Relaxed structures from a DFT study of interstitial C in LaAlO3 (R-3c)

They can include metastable forms and reference structures, such as a clean host or a free molecule. Learned potentials proposed many of the starting structures, and made any amorphous part.

A periodic cell (Al16CLa16O48, charge +3, net moment 1 μB), relaxed in DD-RSH-CAM with forces of up to 0.12 eV/Å left:
81
Lattice="-5.3688 3.0997 8.7405 -5.3688 -3.0997 -8.7405 0 -6.1993 8.7405" pbc="T T T"
La -5.502 -3.11 -5.449
O -6.727 -2.413 -3.344
O -4.053 -2.261 -3.275
O -5.301 -4.695 -3.216
Al -5.387 -3.076 -2.186
La -5.43 -6.229 -1.062
O -6.729 -3.874 -1.103
La -8.029 -1.544 -1.142
O -5.485 -1.5 -1.149
O -4.043 -3.787 -1.015
La -2.717 -1.533 -1.044
Al -8.04 -4.646 0.02
Al -2.697 -4.65 0.035
O -9.424 -1.002 0.851
O -6.686 -5.588 0.967
La -5.34 -3.117 1.049
O -4.005 -0.859 1.019
O -6.761 -0.771 1.091
O -1.308 -0.838 1.07
O -5.21 -7.843 1.222
O -4.02 -5.392 1.156
O -2.589 -3.156 1.158
O -7.833 -3.217 1.268
Al -8.193 -1.627 1.99
Al -5.381 -6.169 2.198
Al -2.649 -1.58 2.162
O -8.347 0.119 3.118
La -4.993 0.104 3.114
O -5.626 -4.397 3.162
O -9.466 -2.316 3.183
O -2.625 0.076 3.168
O -6.729 -6.91 3.281
La -8.09 -4.707 3.282
La -2.663 -4.613 3.256
O -4.086 -2.273 3.266
O -4.101 -6.695 3.446
O -1.395 -2.253 3.373
O -6.988 -1.615 3.548
C -7.247 -0.312 3.72
Al -0.019 -3.108 4.346
Al -8.023 -7.72 4.385
Al -2.829 -7.542 4.378
Al -5.259 -3.125 4.484
O -6.969 0.293 4.882
O -3.978 -4.09 5.333
O -9.379 -3.962 5.368
O -4.049 0.739 5.432
O -7.96 -6.244 5.534
La -5.42 -6.193 5.507
O -1.316 -3.889 5.498
O -6.719 -3.801 5.478
La -2.628 -1.578 5.496
O -2.461 -6.322 5.626
O -5.133 -1.677 5.638
La -8.247 -1.729 5.724
Al -8.069 -4.68 6.561
Al -2.673 -4.673 6.56
Al -5.263 -0.104 6.613
O -5.621 1.575 7.365
O -9.438 -5.463 7.6
O -4.044 -5.437 7.619
O -2.82 -3.038 7.559
O -6.753 -0.793 7.558
O -6.727 -5.312 7.713
O -8.213 -3.109 7.657
La -5.341 -3.131 7.692
O -1.359 -5.278 7.794
O -4.012 -0.601 7.831
Al -5.391 -6.201 8.725
Al -5.381 3.074 8.715
O -6.689 -2.411 9.718
La -8.043 -4.596 9.751
La -2.643 -4.607 9.781
La -5.417 -0.043 9.837
O -5.266 -4.68 9.874
O -3.998 -2.325 9.865
Al -5.391 -3.089 10.92
O -5.487 -1.513 11.947
O -6.807 -3.855 11.977
O -4.045 -3.791 12.103
La -5.337 -3.053 14.198

A periodic cell (Al16CLa16O48, charge +2), relaxed in DD-RSH-CAM with forces of up to 0.28 eV/Å left:
81
Lattice="-5.3688 3.0997 8.7405 -5.3688 -3.0997 -8.7405 0 -6.1993 8.7405" pbc="T T T"
La -5.448 -3.096 -5.463
O -6.608 -2.319 -3.393
O -5.301 -4.7 -3.197
O -3.941 -2.411 -3.115
Al -5.372 -3.095 -2.154
O -6.815 -3.823 -1.167
La -5.383 -6.203 -1.098
La -8.013 -1.565 -1.092
O -5.446 -1.504 -1.122
La -2.697 -1.552 -0.996
O -4.136 -3.856 -0.907
Al -8.035 -4.667 0.018
Al -5.37 -0.006 0.043
O -6.589 -5.502 0.908
O -9.293 -0.877 0.9
O -3.909 -0.851 1.018
O -2.521 -3.169 1.118
La -5.378 -3.129 1.086
O -6.643 -0.857 1.12
O -1.207 -0.891 1.117
O -5.25 -7.834 1.235
O -3.903 -5.492 1.232
O -7.927 -3.198 1.201
Al -8.011 -1.592 2.127
Al -5.403 -6.187 2.216
Al -2.579 -1.618 2.155
O -8.225 0.317 3.135
O -6.896 -6.875 3.18
O -5.557 -4.548 3.177
O -3.995 -2.437 3.199
O -9.446 -2.217 3.212
O -2.583 0.02 3.196
La -8.054 -4.661 3.279
La -2.737 -4.596 3.277
La -4.984 -0.238 3.271
O -1.367 -2.315 3.389
O -6.781 -2.177 3.437
C -6.96 0.92 3.352
O -4.312 -6.812 3.598
Al -8.047 -7.737 4.384
Al -5.381 -3.122 4.384
Al -3.039 -7.553 4.561
O -6.77 0.809 4.778
O -3.986 -3.978 5.349
O -9.332 -3.918 5.313
O -8.026 -6.24 5.533
O -6.67 -3.889 5.531
O -1.275 -3.918 5.54
La -8.064 -1.592 5.464
O -5.211 -1.603 5.533
La -2.604 -1.599 5.493
O -3.912 0.657 5.531
O -2.573 -6.243 5.628
La -5.51 -6.125 5.582
Al -8.094 -4.633 6.534
Al -2.695 -4.66 6.588
Al -5.241 -0.081 6.626
O -6.823 -0.686 7.426
O -5.508 1.593 7.426
O -9.499 -5.359 7.58
O -4.109 -5.393 7.618
O -8.17 -3.053 7.579
La -5.344 -3.14 7.649
O -2.79 -3.045 7.571
O -6.798 -5.381 7.736
O -1.418 -5.351 7.833
O -4.108 -0.735 7.863
Al -8.044 -1.555 8.731
Al -5.364 3.084 8.732
O -6.579 -2.371 9.638
La -8.081 -4.639 9.655
La -2.667 -4.635 9.825
O -5.266 -4.678 9.86
O -3.887 -2.395 9.939
La -5.336 -0.025 9.882
Al -5.319 -3.125 10.868
O -7.065 -3.884 11.872
O -5.492 -1.565 11.951
O -4.197 -3.901 12.178
Al -5.365 -0.009 13.115
La -5.345 -3.076 14.205

A periodic cell (Al16CLa16O48, charge +1, net moment 1 μB), relaxed in DD-RSH-CAM:
81
Lattice="-5.3688 3.0997 8.7405 -5.3688 -3.0997 -8.7405 0 -6.1993 8.7405" pbc="T T T"
La -5.359 -3.117 -5.494
Al -8.043 -1.56 -4.368
O -6.606 -2.435 -3.386
O -3.809 -2.243 -3.326
O -5.161 -4.669 -3.229
Al -5.386 -3.164 -2.119
O -6.752 -3.943 -1.168
O -5.468 -1.537 -1.157
La -5.361 -6.194 -1.079
La -8.031 -1.567 -1.088
O -4.133 -3.826 -0.907
La -2.687 -1.358 -0.803
Al -8.041 -4.65 -0.006
Al -10.712 -0.011 -0.01
O -9.403 -0.965 0.939
O -6.684 -5.551 0.979
O -5.165 -7.783 1.109
O -7.865 -3.153 1.148
La -5.364 -3.127 1.112
O -2.509 -3.086 1.134
O -4.069 -0.846 1.119
O -6.707 -0.735 1.102
O -3.983 -5.365 1.172
O -1.322 -0.681 1.201
Al -5.354 -6.195 2.168
Al -8.055 -1.542 2.151
Al -2.672 -1.544 2.258
O -8.252 0.103 3.085
O -6.73 -7.045 3.184
La -8.047 -4.688 3.237
O -5.543 -4.612 3.223
La -2.672 -4.606 3.245
O -9.387 -2.382 3.23
O -4.015 -2.407 3.235
La -5.349 -0.033 3.221
O -2.841 0.011 3.296
O -4.076 -6.806 3.362
O -6.695 -2.188 3.358
O -1.343 -2.205 3.398
Al -5.333 -3.106 4.362
Al -0.003 -3.103 4.369
O -6.884 0.657 5.238
O -9.363 -4.039 5.347
O -2.481 -6.17 5.408
O -3.996 -3.977 5.363
La -8.038 -1.871 5.4
O -7.865 -6.266 5.5
La -5.364 -6.161 5.47
O -6.649 -3.887 5.522
O -5.206 -1.559 5.492
La -2.676 -1.566 5.477
O -4.067 0.845 5.518
O -1.293 -3.779 5.557
C -8.002 0.415 6.014
Al -2.667 -4.641 6.534
Al -8.048 -4.725 6.556
Al -5.317 -0.06 6.635
O -9.409 -5.533 7.561
O -4.04 -5.493 7.579
O -8.217 -3.124 7.598
O -2.848 -3.083 7.621
O -5.584 1.547 7.574
O -6.721 -5.342 7.729
La -5.353 -3.108 7.67
O -6.576 -0.961 7.677
O -3.977 -0.64 7.748
O -1.361 -5.325 7.756
Al -5.389 -6.196 8.736
Al -8.041 -1.539 8.719
O -5.205 -4.663 9.838
La -8.04 -4.635 9.763
O -6.714 -2.451 9.755
La -5.361 -0.035 9.823
La -2.681 -4.602 9.856
O -4.003 -2.262 9.89
Al -5.37 -3.095 10.911
O -6.688 -3.934 11.901
O -5.535 -1.516 11.978
O -4.027 -3.758 12.098
Al -8.055 -4.506 12.876
La -5.365 -3.091 14.203

A periodic cell (Al16CLa16O48, net moment 2 μB), relaxed in DD-RSH-CAM with forces of up to 0.20 eV/Å left:
81
Lattice="-5.3688 3.0997 8.7405 -5.3688 -3.0997 -8.7405 0 -6.1993 8.7405" pbc="T T T"
La -5.412 -3.073 -5.461
O -4.328 -2.055 -3.396
O -5.268 -4.601 -3.304
O -6.882 -2.438 -3.182
Al -5.393 -3.049 -2.182
O -3.894 -3.695 -1.184
La -5.397 -6.203 -1.074
La -8.059 -1.504 -1.069
O -6.577 -4.025 -1.029
O -5.521 -1.542 -1.04
La -2.748 -1.477 -0.973
Al -8.037 -4.637 0.043
Al -2.686 -4.625 -0.008
Al -0.015 -0.014 -0.002
O -4.18 -5.221 1.029
O -5.271 -7.722 1.058
O -6.846 -5.569 1.131
La -5.397 -3.087 1.119
O -2.56 -3.057 1.066
O -9.496 -0.9 1.122
O -4.123 -0.862 1.129
O -6.805 -0.601 1.122
O -1.445 -0.617 1.094
O -7.864 -3.083 1.17
Al -5.413 -6.157 2.168
Al -8.062 -1.509 2.236
Al -2.682 -1.54 2.204
La -5.297 0.028 3.149
O -3.982 -6.749 3.152
O -6.643 -7.094 3.314
La -8.074 -4.644 3.291
O -5.573 -4.604 3.261
La -2.705 -4.596 3.282
O -9.319 -2.461 3.314
O -3.95 -2.437 3.28
O -1.265 -2.209 3.252
O -2.809 0.003 3.301
O -8.305 0.061 3.283
O -6.61 -2.102 3.353
Al -2.889 -7.598 4.276
Al -5.353 -3.072 4.417
Al -0.027 -3.096 4.373
Al -2.716 1.559 4.41
O -2.634 -6.06 5.345
O -6.396 -0.062 5.261
O -4.141 -4.073 5.441
O -7.957 -6.155 5.454
La -5.438 -6.139 5.465
O -9.5 -3.953 5.503
O -6.817 -3.721 5.48
O -1.428 -3.708 5.474
La -8.188 -1.652 5.487
La -2.624 -1.552 5.486
O -4.116 0.929 5.505
C -7.088 0.93 5.642
O -4.925 -1.745 5.69
Al -2.724 -4.639 6.53
Al -8.086 -4.642 6.571
Al -5.188 -0.125 6.67
O -6.665 -5.3 7.645
O -1.289 -5.342 7.597
O -9.343 -5.553 7.66
O -3.978 -5.531 7.668
O -8.226 -3.097 7.671
La -5.359 -3.122 7.663
O -2.829 -3.105 7.666
O -6.547 -0.954 7.71
O -3.835 -0.587 7.745
O -5.486 1.493 7.7
Al -5.4 -6.175 8.737
La -8.087 -4.63 9.835
O -5.245 -4.626 9.83
La -2.696 -4.625 9.842
La -5.38 0.012 9.845
O -6.855 -2.445 9.892
O -4.135 -2.168 9.852
Al -5.406 -3.084 10.944
O -6.662 -4.022 12.026
O -3.965 -3.761 12.006
O -5.527 -1.561 12.063
La -5.427 -3.083 14.212

A periodic cell (Al16CLa16O48, charge -1, net moment 1 μB), relaxed in DD-RSH-CAM with forces of up to 0.11 eV/Å left:
81
Lattice="-5.3688 3.0997 8.7405 -5.3688 -3.0997 -8.7405 0 -6.1993 8.7405" pbc="T T T"
Al -5.367 -3.096 -8.717
La -5.42 -3.083 -5.463
O -4.404 -2.06 -3.406
O -5.307 -4.576 -3.34
O -6.928 -2.413 -3.137
Al -5.423 -3.047 -2.18
O -3.92 -3.728 -1.197
La -5.379 -6.203 -1.083
La -8.089 -1.51 -1.063
O -6.583 -4.052 -1.035
O -5.532 -1.568 -1.009
La -2.679 -1.508 -1.047
Al -8.047 -4.633 0.035
Al -2.687 -4.615 -0.007
O -5.295 -7.678 1.026
O -2.566 -3.038 1.034
O -4.173 -5.206 1.053
La -5.392 -3.073 1.114
O -7.899 -3.036 1.107
O -4.125 -0.848 1.143
O -6.806 -0.569 1.129
O -1.444 -0.592 1.118
O -6.858 -5.528 1.166
O -9.484 -0.811 1.193
Al -5.414 -6.161 2.179
Al -8.063 -1.504 2.234
Al -2.69 -1.549 2.195
O -3.972 -6.807 3.145
O -1.266 -2.246 3.226
La -5.317 0.032 3.153
O -6.646 -7.124 3.309
La -8.08 -4.634 3.303
O -5.565 -4.645 3.301
La -2.698 -4.628 3.291
O -9.323 -2.482 3.293
O -3.948 -2.48 3.262
O -6.601 -2.165 3.289
O -8.291 0.005 3.334
O -2.811 -0.032 3.342
Al -2.89 -7.665 4.331
Al -5.352 -3.085 4.413
Al -0.024 -3.099 4.381
Al -2.725 1.561 4.411
O -6.351 -0.111 5.206
O -2.646 -6.063 5.336
O -7.972 -6.115 5.412
La -5.446 -6.141 5.47
O -4.14 -4.083 5.455
O -9.498 -3.894 5.537
O -6.82 -3.694 5.482
O -1.432 -3.703 5.489
La -2.639 -1.551 5.49
La -8.176 -1.547 5.47
O -4.127 0.973 5.52
C -7.005 0.977 5.642
O -4.916 -1.775 5.669
Al -2.727 -4.655 6.536
Al -8.084 -4.615 6.567
Al -5.237 -0.064 6.638
O -1.28 -5.379 7.585
O -6.652 -5.313 7.616
La -5.368 -3.096 7.642
O -3.967 -5.561 7.66
O -9.328 -5.539 7.667
O -8.201 -3.106 7.715
O -2.825 -3.14 7.702
O -6.572 -0.924 7.685
O -3.854 -0.632 7.691
O -5.367 1.479 7.839
Al -5.388 -6.18 8.728
La -8.077 -4.62 9.849
O -5.245 -4.6 9.788
La -2.702 -4.63 9.836
La -5.372 0.027 9.847
O -6.836 -2.397 9.897
O -4.136 -2.142 9.859
Al -5.4 -3.081 10.939
O -6.665 -4.034 11.979
O -3.955 -3.793 11.969
O -5.508 -1.59 12.101
La -5.443 -3.111 14.227

A periodic cell (Al16CLa16O48, charge -2), relaxed in DD-RSH-CAM with forces of up to 0.16 eV/Å left:
81
Lattice="-5.3688 3.0997 8.7405 -5.3688 -3.0997 -8.7405 0 -6.1993 8.7405" pbc="T T T"
La -5.397 -3.08 -5.448
O -4.398 -2.065 -3.387
O -5.324 -4.563 -3.338
O -6.934 -2.402 -3.135
Al -5.437 -3.043 -2.175
O -3.946 -3.743 -1.162
La -5.372 -6.202 -1.102
La -2.648 -1.559 -1.077
La -8.116 -1.508 -1.072
O -6.603 -4.054 -1.044
O -5.553 -1.579 -0.999
Al -5.367 -9.287 0.026
Al -8.061 -4.625 0.032
Al -2.687 -4.627 0.015
O -5.291 -7.664 1.016
O -2.559 -3.041 1.048
O -4.169 -5.202 1.079
La -5.396 -3.066 1.112
O -7.908 -3.024 1.09
O -4.117 -0.842 1.139
O -6.795 -0.565 1.13
O -1.424 -0.582 1.145
O -6.861 -5.518 1.17
O -9.471 -0.792 1.191
Al -5.409 -6.163 2.186
Al -8.059 -1.501 2.239
Al -2.685 -1.543 2.195
La -5.312 0.052 3.132
O -3.962 -6.821 3.16
O -1.272 -2.245 3.236
O -6.641 -7.134 3.302
O -5.561 -4.66 3.315
La -8.078 -4.604 3.326
La -2.699 -4.622 3.293
O -9.339 -2.472 3.276
O -3.955 -2.473 3.258
O -6.603 -2.209 3.255
O -8.286 0.013 3.32
O -2.811 -0.028 3.347
Al -2.813 -7.662 4.351
Al -5.356 -3.085 4.421
Al -0.018 -3.091 4.391
O -6.317 -0.198 5.095
O -2.637 -6.036 5.314
O -7.963 -6.109 5.4
O -4.13 -4.089 5.439
La -5.433 -6.145 5.47
O -9.496 -3.888 5.533
O -6.809 -3.698 5.492
O -1.43 -3.687 5.505
La -2.648 -1.541 5.496
La -8.159 -1.446 5.523
O -4.127 0.976 5.524
O -4.893 -1.812 5.699
C -7.018 0.882 5.684
Al -2.729 -4.655 6.533
Al -8.09 -4.608 6.56
Al -5.319 -0.043 6.609
O -3.98 -5.568 7.63
O -1.287 -5.374 7.592
O -6.659 -5.32 7.615
La -5.37 -3.1 7.635
O -9.334 -5.538 7.66
O -8.211 -3.115 7.735
O -2.836 -3.145 7.713
O -6.567 -0.963 7.716
O -3.878 -0.618 7.686
O -5.362 1.492 7.867
Al -5.38 -6.185 8.714
O -5.226 -4.59 9.766
La -2.693 -4.637 9.825
La -5.368 0.035 9.846
La -8.08 -4.625 9.856
O -6.841 -2.398 9.903
O -4.138 -2.125 9.865
Al -5.396 -3.067 10.929
O -6.659 -4.015 11.933
O -3.952 -3.791 11.963
O -5.512 -1.584 12.105
Al -2.725 -4.631 13.149
La -5.493 -3.165 14.21
